First-principles data

When AuMg3 (P63/mmc) is measured, the volume is 19.72 Å³/atom (diffraction). PET-MAD-S 1.6 (machine-learned potential) gives hexagonal AuMg3 (P6_3/mmc) a V/N of 19.0 A^3/atom.
DFT-PBEsol gives a neutral H interstitial in HfZrN2 (P-6m2) (36-atom cell, from the pure elements) an E_form of 0.58 eV.
r2SCAN+rVV10 predicts that monoclinic GaAl3PSbAs2 (Pm) (remark: doubtful: it includes the strain energy of another functional's geometry) has an enthalpy of mixing ΔH_mix from the Pm end members GaAl3PAs3 and GaAl3PSb3 of 28.03 meV/atom.
hybrid DFT (HSE06) gives the (11-20) surface of ZrSiC2 (R3m) (8.2 Å film) a computed direct gap Eg,dir of 1.500 eV.
PET-MAD-S 1.6 (machine-learned potential) predicts that zinc-blende AgBr has an elastic constant C11 of 29.94 GPa, an elastic constant C12 of 31.62 GPa and an elastic constant C44 of 0.34 GPa.
DFT (LDA) predicts that monoclinic MgZn4Se5 (Cm) has a me* of 0.10 mₑ.
Measurements on CuBS2 (I-42d) find an optical gap of 3.61 eV (at an unstated temperature, by diffuse reflectance, on a powder). DFT-PBE predicts that Si substituting for B in CuBS2 (I-42d) (under +0.5% of biaxial strain in the (001) plane (on the ordered crystal's own axes), 25% Si) has a computed largest energy gap near the Fermi level of 1.622 eV and a computed energy of the lowest unoccupied state relative to the highest occupied state of 0.000 eV.
PBE0@PBE predicts that a sheet of monoclinic Y2Bi2Se3Te3 (Cm) (layer count 2) (remark: doubtful) has an E_vac − E_VBM of 4.49 eV.
DFT-PBEsol predicts that O-site N in scheelite-type ZrSiO4 (dopant: N, 12.5%) has an a-axis lattice constant of 4.764 angstrom, a unit-cell edge length c of 10.51 angstrom, an average distance from the impurity site to its closest neighbour of 1.738 angstrom and a change in average atomic volume of 1.623 %.
PBE0@PBE gives Ga substituting for Al (site 3 of 4) in Al4P3As (R3m) (1 in 16) a computed largest energy gap near the Fermi level of 2.708 eV and a computed energy of the lowest unoccupied state relative to the highest occupied state of 2.708 eV.
DFT (r2SCAN) predicts that the monoclinic Ge2SeTe (010) surface (Cm) (10.1 Å thick) has an E_vac − E_CBM of 4.11 eV.
DFT (r2SCAN) gives the Zr2InC MAX phase (10-10) surface (11.5 Å thick) (remark: doubtful: it includes the strain energy of another functional's geometry) a surface energy per unit area of 2.32 J/m².
DFT-PBE gives the (10-10) surface of Hf2S (P63/mmc) (8.8 Å film) a surface energy per unit area of 2.04 J/m².
MACE-MPA-0 (machine-learned potential) gives a neutral O vacancy (next to 3 Ru) in rhombohedral TiRu3O8 (R-3) (24-atom host supercell, chemical potentials taken from the elemental phases) an E_form of 3.00 eV.
SevenNet-0 (machine-learned potential) gives Ga-site Zn in trigonal ScInGaN3 (P3m1) (1/4 substitution) a ΔE_sub of 1.58 eV.
DFT-PBEsol gives Al-site In (4-fold site) in sillimanite (Al2SiO5) (Pnma) (1/8 substitution) (remark: doubtful) a ΔE_sub of 4.81 eV.